{"formula": "CuGdPb", "sg": "P63/mmc, #194", "xc": "PBE", "formation energy [eV/atom]": -0.36}
{"formula": "C5HfSi5Sn", "sg": "P3m1, #156", "xc": "PBEsol", "density [g/cm³]": 5.320, "mean distance to the nearest neighbour [Å]": 1.969, "lattice constant a [Å]": 3.156, "lattice constant c [Å]": 18.01, "mean distance from the Hf site to its 4 nearest neighbours [Å]": 2.769}
{"formula": "rock-salt ScP", "sg": "Fm-3m", "xc": "PBE", "lattice constant a [Å]": 5.311, "density [g/cm³]": 3.367, "mean distance to the nearest neighbour [Å]": 2.655, "measured": "a = 5.312 Å (X-ray diffraction), density = 3.365 g/cm³ (NaCl type, powder, x-ray density)"}
{"formula": "Ga3Ir2La2Sb3", "sg": "Cm, #8", "case": "+1% biaxial strain in the (001) plane", "xc": "PBE", "calculated band gap [eV]": 0.00}
{"formula": "osmium", "sg": "P63/mmc, #194", "case": "+2% uniaxial strain along [11-20], other dimensions held", "xc": "PET-OMat-S (machine-learned potential)", "remark": "without LO-TO splitting", "highest zone-center phonon [cm-1]": 198}
{"formula": "Ba3Ti2SnO9", "sg": "Cmmm", "xc": "mBJ", "electron effective mass [m_e]": 2.27}
{"formula": "GaO2Rb", "sg": "Fd-3m, #227", "case": "+2% biaxial strain in the (001) plane", "xc": "PET-OMat-S (machine-learned potential)", "energy relative to the unstrained cell [meV/atom]": 2.316, "mean in-plane stress, positive in tension [GPa]": 0.984}
{"formula": "TiGe2O6", "sg": "C222", "case": "at 5 GPa", "xc": "PBE", "calculated smallest direct gap [eV]": 4.293}